orthorhombic K$_4$Nb$_2$S$_{11}$ [Pca2$_1$, orthorhombic]
functional: SCAN
formation energy: -1.08 eV/atom

euclase (BeAlSiO$_4$(OH))
functional: GGA-PBEsol
formation energy: -2.64 eV/atom
observed: formation enthalpy -2.9169 eV/atom (euclase, 298 K)

orthorhombic LaRhO$_3$ (lanthanum rhodium oxide) [Pnma, orthorhombic]
functional: B3LYP
formation energy: -2.44 eV/atom

Cs2ZnGe3Se8 [P212121]
functional: optB86b-vdW
formation energy: -0.65 eV/atom

Pd2ZrIn [Fm-3m]
functional: SCAN
formation energy: -0.79 eV/atom

Heusler Co$_2$FeSi
functional: revTPSS
formation energy: -0.45 eV/atom
observed: formation enthalpy -154 kJ/mol (powder, 298 K, high-temperature direct synthesis calorimetry)

Cu3Au-type ScPt$_3$
functional: r²SCAN+D3
formation energy: -1.14 eV/atom
observed: formation enthalpy -380 kJ/mol, or -0.98 eV/atom

orthorhombic LaTe$_3$ (lanthanum tritelluride) [Cmcm, orthorhombic]
functional: LDA
formation energy: -1.10 eV/atom

rock-salt sodium bromide [Fm$\bar{3}$m, cubic]
functional: optB88-vdW
formation energy: -1.68 eV/atom
observed: formation enthalpy -361 kJ/mol (cubic, 298 K)

monoclinic lithium zirconium oxide [C2/c, monoclinic]
functional: HSE06
formation energy: -2.85 eV/atom
observed: formation enthalpy -1760.2 kJ/mol, or -3.0405 eV/atom (298.15 K)

triclinic FeGe(OH)$_6$ [P1, triclinic]
functional: rVV10
formation energy: -1.20 eV/atom

langasite-type strontium tantalum gallium silicate
functional: r²SCAN+rVV10, corrected for spin-orbit coupling
formation energy: -2.97 eV/atom